LaAu2AgGa2 (P-3m1) | DFT (PBEsol) | calculated Eg: 0.00 eV
Ta2VWN4 (P3m1), (0001) in-plane biaxial strain of -1.2% | r2SCAN meta-GGA | calculated Eg: 0.00 eV
ordered Sn0.5Ge0.5S0.5Se0.5 (P21/m), +2% biaxial strain parallel to (001), zero out-of-plane strain | B3LYP | calculated Eg: 2.20 eV
TiS2 (R-3m), at 3 GPa | rev-vdW-DF2 | calculated Eg: 0.00 eV; vs measured: TiS2 (P-3m1): band gap 0.3 eV (give or take 0.1, an indirect gap, at an unstated temperature, by angle-resolved photoemission, on a nearly stoichiometric sample)